First-principles data

At the HSE06 level, Al2BiP (I-42d, tetragonal) ([001] axis strained uniaxially by -1.5%) shows a calculated E_gap of 1.37 eV.

At the HSE06 level, Zr4PtZn (Cmmm) (remark: without LO-TO splitting) shows a maximum zone-center phonon frequency (no LO-TO splitting) of 225 1/cm.

According to r²SCAN, Mo5W3 (Cmmm, orthorhombic) has a V/N of 15.7 Å^3/atom.

According to HSE06, Hf2MoPd (P4/mmm, tetragonal) has a Debye temperature derived from elastic moduli of 265.0 K.

According to rev-vdW-DF2, CdI2-type silicon(IV) sulfide has a V/N of 18.3 Å^3/atom. When SiS2 (I-42d) is measured, the volume is 21.34 Å³/atom (diffraction).

According to PBEsol, PtZn2Zr (Cmcm, orthorhombic) (remark: without LO-TO splitting) has a maximum zone-center phonon frequency (no LO-TO splitting) of 234 1/cm.

According to OFR2, LuTa2Ru3 (P4/mmm) has an enthalpy of formation of -0.44 eV per atom.

At the HSE06 level, As3Ga6P2Sb (P3m1, trigonal) shows a calculated E_gap of 0.36 eV.